DFT results

At the rigid-ion Morse (force field) level, ordered Ca0.5Sr0.5TiO3 (Amm2, No. 38) (remark: doubtful) shows a volume of 12 Å³ per atom.
According to GGA-PBEsol, Co3Cu2 (P3m1, No. 156) (under biaxial strain of +1% in the (0001) plane) has a density of states within about 0.2 eV of the Fermi level of 0.854 states/eV per atom, a spin polarisation near the Fermi level of -59.90 % and a largest spin moment on one atom of 1.618 μB.
At the r2SCAN+rVV10 level, CrTi3ZrN5 (I4mm, No. 107) (under biaxial strain of -1.6% in the (001) plane) shows a density of states within about 0.2 eV of the Fermi level of 0.341 states/eV per atom, a spin polarisation near the Fermi level of -11.01 % and a largest spin moment on one atom of 2.194 μB.
According to PET-MAD-S 1.6 (machine-learned potential), Ti7Nb (Im-3m) has a formation energy of 0.1 eV per atom.
At the PET-OMat-S (machine-learned potential) level, Mg2Pb (Fm-3m, No. 225) (pressure: 6 GPa) shows a volume of 24 Å³ per atom. As measured, Mg2Pb (Fm-3m) at ambient pressure has a volume of 26.38 Å³/atom (293 K, diffraction).
According to PBE0@PBE, NaLiTaNbO6 (R3) has a calculated band gap of 5.8 eV.
According to RPBE, LaBiTi2O6 (R32, No. 155) has a density of states within about 0.2 eV of the Fermi level of 0.500 states/eV per atom.
According to SevenNet-0 (machine-learned potential), Hg2AsI (P3m1) has a lowest optical phonon at the zone centre (negative if imaginary) of -75.47 cm⁻¹.
At the DFT-LDA level, Hg2O (Pn-3m, No. 224) (pressure: 1.5 GPa) shows a calculated band gap of 0.0 eV.
According to GGA-PBEsol, Cd2MgS3 (I-4m2) (remark: without LO-TO splitting) has a highest zone-center phonon of 347 cm⁻¹.
According to GGA-PBE, CaTaO3 (Pm-3m) (-0.75% uniaxial strain along [110]) has a calculated band gap of 0.0 eV.
At the WC level, La3TiAl2O9 (Cmmm) shows a density of states within about 0.4 eV of the Fermi level of 0.245 states/eV per atom, a spin polarisation near the Fermi level of 40.96 % and a largest spin moment on one atom of 0.643 μB.